Calculated properties

MACE-MPA-0 (machine-learned potential) gives SrCaCu2O4 (#123) ((001)-plane biaxial strain: -0.5%) a V/N of 13 Å3/atom.
EAM (force field) predicts that NiAl3 (nickel trialuminide) (#65) (remark: doubtful: it relaxed to a cell whose proportions differ from the given one's by over 8%) has a V/N of 15 Å3/atom.
MEAM (force field) gives alpha-Ti (P63/mmc) (+1.5% uniaxial strain along [1-100]) a V/N of 18 Å3/atom. Experiment gives unstrained Ti (P63/mmc) a volume of 17.66 Å³/atom (diffraction).
PET-OMAD-S (machine-learned potential) predicts that CuH2AsO4 (#33) (-1% [010] uniaxial strain) has a V/N of 12 Å3/atom.
LDA gives ordered ZnS0.5Se0.5 (#156) a V/N of 20 Å3/atom.
PBE predicts that In10P8SbAs (#6) has a V/N of 28 Å3/atom.
Stillinger-Weber (force field) gives ordered Hg0.5Zn0.5Se (#156) (-1% [0001] uniaxial strain) a V/N of 25 Å3/atom.
r2SCAN predicts that ZrMoSi4 (#3) ((010)-plane biaxial strain: -0.8%) has a V/N of 15 Å3/atom.
rigid-ion Morse (force field) gives fluorite-type tin dioxide a V/N of 11 Å3/atom. Experimentally, SnO2 (P42/mnm) has a volume of 11.92 Å³/atom (diffraction).
PBEsol gives ordered Ga0.5Al0.5P (#115) ((100)-plane biaxial strain: -0.8%) a V/N of 20 Å3/atom.
PET-OMat-S (machine-learned potential) predicts that Ag2Sn3 (#164) (remark: doubtful: it relaxed to a cell whose proportions differ from the given one's by over 8%) has a V/N of 25 Å3/atom.
PBEsol predicts that Nb2MoVO8 (Pm) (+2% uniaxial strain along [100]) has a V/N of 11 Å3/atom.
SevenNet-l3i5 (machine-learned potential) gives Ni2In-type Mn2Sn a V/N of 16 Å3/atom. When it is measured, the volume is 15.48 Å³/atom (diffraction).
r2SCAN predicts that SnPbSi2Ge4 (#82) ((001)-plane biaxial strain: +1%) has a V/N of 25 Å3/atom.
PET-OMat-S (machine-learned potential) gives Mn2CoNi (#47) (P = 8 GPa) a V/N of 10 Å3/atom.
MACE-MPA-0+D3(BJ) (machine-learned potential) predicts that BaSnHf2O6 (Amm2) has a V/N of 15 Å3/atom.